Calculated properties

Pd2EuSi2 [I4/mmm, #139] by B3LYP (remark: without LO-TO splitting) -> highest Γ-point phonon frequency 323 cm-1 [experiment: highest zone-centre phonon 339 cm⁻¹ (tetragonal ThCr2Si2-type, single crystal, 300 K, Raman scattering)]
LiF [Fm-3m] by r²SCAN -> zone-center TO phonon frequency 319 cm-1 [experiment: zone-centre TO phonon 304 cm⁻¹ (far-infrared spectroscopy)]
double perovskite Ba2MgWO6 [Fm-3m] by PBEsol, harmonic, on the crystal relaxed again in that -> highest Γ-point phonon frequency including LO-TO splitting 806 cm-1
zircon-type VCeO4 by B3LYP (remark: in its own antiferromagnetic order) -> net magnetic moment μ 0.00 μB per atom
calcite-type CoCO3 by PBE+U -> incompressibility 114 GPa [experiment: bulk modulus 125 GPa (calcite structure, powder, 300 K, high-pressure energy-dispersive XRD)]
hexagonal Laves phase Fe2Sc [P6_3/mmc, #194] by PBE+D3 -> volume per atom 13.5 Å^3/atom [experiment: Fe2Sc (Fd-3m): volume 14.53 Å³/atom (diffraction)]
BeAlSiO5H [P2_1/c, #14] by vdW-DF-cx -> volume per atom 8.8 Å^3/atom [experiment: volume 8.67 Å³/atom (diffraction)]
Zn2Ca [Imma, #74] by AM05 -> formation energy from the elements -0.26 eV/atom [experiment: formation enthalpy -22.5 kcal/mol, or -0.325 eV/atom (298 K)]